When K2ScRuO6 in No. 225 is calculated with r2SCAN, the volume is 12.6 Å³ per atom.
As measured, RbPaF6 (Cmme) at ambient pressure has a volume of 17.73 Å³/atom (diffraction). When RbPaF6 in No. 67 (pressurized to 5 GPa) is calculated with rVV10, the volume is 15.7 Å³ per atom.